Calculated properties

compound; space group; case; method; remark; result; experiment
Fe2Co3Ni3; R-3m; -; GGA-PBEsol; -; "electronic DOS in a window of about ±0.2 eV centered on the Fermi energy 1.425 states/eV per atom; near-EF spin polarization -77.26 %; highest spin moment of any atom 2.615 μB"; -
cubic MnMo intermetallic; Pm-3m; -; optB86b-vdW; -; "electronic DOS in a window of about ±0.2 eV centered on the Fermi energy 1.488 states/eV per atom; average Fermi velocity 3.356 10⁵ m/s"; -
orthorhombic NbCd intermetallic; Pmma; +1% biaxial strain in (001), no Poisson relaxation; optB88-vdW; -; "electronic DOS in a window of about ±0.2 eV centered on the Fermi energy 0.842 states/eV per atom; average Fermi velocity 3.615 10⁵ m/s"; -
monoclinic TaNb intermetallic; P2_1/m; -; r²SCAN; -; "electronic DOS in a window of about ±0.2 eV centered on the Fermi energy 1.276 states/eV per atom; average Fermi velocity 4.425 10⁵ m/s"; -
orthorhombic Ta3CN2; Amm2; -; GGA-PBEsol; -; electronic DOS in a window of about ±0.2 eV centered on the Fermi energy 0.219 states/eV per atom; -
LaPd2P2; I4/mmm; +3.6% biaxial strain in the (001) plane, other dimensions held; GGA-PBEsol; -; "electronic DOS in a window of about ±0.2 eV centered on the Fermi energy 0.326 states/eV per atom; strain energy per atom 36.72 meV atom⁻¹; average in-plane normal stress (+ tensile, − compressive) 8.837 GPa"; -
cubic ErCuSn intermetallic; F-43m; at the lattice parameters of ErAuSn; GGA-PBEsol; -; "electronic DOS in a window of about ±0.2 eV centered on the Fermi energy 2.785 states/eV per atom; average Fermi velocity 0.729 10⁵ m/s; near-EF spin polarization -89.36 %; highest spin moment of any atom 2.538 μB"; -
hexagonal beryllium rhenium nitride (BeReN2); P6_3/mmc; -; WC; -; electronic DOS in a window of about ±0.2 eV centered on the Fermi energy 0.509 states/eV per atom; -
trigonal SnMoS3Te; P3m1; -; LDA; -; electronic DOS in a window of about ±0.2 eV centered on the Fermi energy 0.442 states/eV per atom; -
IrNiSi2; Pmn21; -; GGA-PBEsol; -; electronic DOS in a window of about ±0.2 eV centered on the Fermi energy 0.170 states/eV per atom; -
rhombohedral titanium niobium carbide (TiNbC2); R-3m; [1-100]–[11-20] shear strain: +5.4%; GGA-PBE; -; "electronic DOS in a window of about ±0.2 eV centered on the Fermi energy 0.325 states/eV per atom; average Fermi velocity 5.959 10⁵ m/s; strain energy per atom 19.98 meV atom⁻¹; shearing stress 10.96 GPa"; -
L12 Cu3Al; -; -; GGA-PBEsol; -; "electronic DOS in a window of about ±0.2 eV centered on the Fermi energy 0.292 states/eV per atom; average Fermi velocity 10.97 10⁵ m/s; Voigt–Reuss–Hill shear modulus 51.96 GPa; aggregate Young's modulus Y (VRH) 140.1 GPa; elastic constant C11 177.8 GPa; elastic constant C12 140.9 GPa"; Cu3Al (bcc, Im-3m): Young's modulus = 81.4 GPa (polycrystal, 873 K)
hexagonal Mo5Ni intermetallic; P-6m2; -; GGA-PBE; -; electronic DOS in a window of about ±0.2 eV centered on the Fermi energy 1.158 states/eV per atom; -
orthorhombic molybdenum antimonide (MoSb2); Pnnm; at the lattice parameters of CrSb2; GGA-PBEsol; -; electronic DOS in a window of about ±0.2 eV centered on the Fermi energy 0.791 states/eV per atom; -
D019 Fe3Sn; P63/mmc; spins alternating (0001) planes; GGA-PBEsol; -; "electronic DOS in a window of about ±0.2 eV centered on the Fermi energy 0.956 states/eV per atom; highest spin moment of any atom 2.141 μB"; Fe3Sn (P63/mmc): ordered moment = 2.2 μB (for Fe, saturation magnetisation)
Hf2SiO; R-3m; -; WC; doubtful; electronic DOS in a window of about ±0.2 eV centered on the Fermi energy 0.238 states/eV per atom; -